First-principles data

## Mg4LaAg [P4/mmm]
HISS results
frequency of the lowest Γ-point optical mode (negative values denote imaginary frequencies): 66.86 cm-1

## Mg3CdTe2S2 [Cmm2]
vdW-DF3-opt2 results
CBM effective mass: 0.19 m₀

## Al4SnSiSe2 [I-4]
GGA-PBEsol results
frequency of the lowest Γ-point optical mode (negative values denote imaginary frequencies): 73.00 cm-1

## Zr2TiS2Se4 [P3m1]
rVV10 results
remark: without LO-TO splitting
top zone-centre optical mode: 312 cm-1

## TaTiMoP3 [R3]
GGA-PBEsol results
c33: 422.0 GPa
c44: 202.0 GPa
Poisson's ratio νH in the Hill approximation: 0.231
polycrystalline longitudinal elastic wave velocity vl: 6.907 km s⁻¹
transverse sound velocity vt of the polycrystalline aggregate: 4.084 km s⁻¹
Debye temperature derived from elastic moduli: 548.8 K

## YOF [P21/c]
DD-RSH-CAM+SOC results
calculated minimum direct band gap: 8.818 eV
experimental value: YOF (R-3m): band gap = 7.2 eV (powder)

## Mo2Al [I4/mmm]
PBEsol+DMFT results
maximum dynamically screened moment of a d shell in the paramagnetic state: 0.141 μ_B
largest instantaneous d-electron local moment: 1.750 μ_B
ratio of the quasiparticle effective mass to the band mass: 1.136

## Y5InN6 [P2/m], +2.4% (010) biaxial strain, out-of-plane dimension fixed
r2SCAN+D3(BJ) results
calculated Eg: 1.04 eV

## AgSc2AsSe2 [I-4m2], ε_[100] = +1%, uniaxial
r²SCAN results
average volume per atom: 27.8 Å^3/atom

## Lu2N [R-3m]
HSE06 results
compression modulus: 98 GPa

## Cr2MoFe [Fm-3m]
r2SCAN-L results
remark: not the ground state
average DOS within approximately ±0.2 eV of the Fermi level: 1.057 states/eV per atom
near-EF spin polarization: 56.50 %
highest spin moment of any atom: 0.889 μ_B

## Sn2Ge2STe2Se [Pm]
rVV10 results
frequency of the lowest Γ-point optical mode (negative values denote imaginary frequencies): 21.33 cm-1